First-principles data

[PW91] FeNi [#221]: mean density of states in a window of roughly ±0.2 eV centred on EF = 1.539 states/eV per atom, average vF = 2.678 10⁵ m/s, DOS spin polarization near EF = -78.48 %, maximum local spin moment = 2.728 Bohr magnetons; vs measured: Fe0.5Ni0.5 (alloy, Fm-3m): ordered moment = 2.6 μB (for Fe, neutron diffraction and magnetometry)
[DFT (PBEsol)] Pb6SSe5 [#12]: calculated band gap = 0.35 eV
[DFT (PBEsol)] ZnCdO2 [#8], -1% (001) biaxial strain: distance from Zn to its farthest first-shell neighbor = 2.001 Å, perpendicular strain ε⊥ along the (001) normal = 1.490 %
[PET-OMAD-S (machine-learned potential)] AlB2-type MgB2 [P6/mmm], at 6 GPa: V/N = 9.1 Å3/atom; vs measured: MgB2 (P6/mmm) at ambient pressure: volume = 9.68 Å³/atom (diffraction)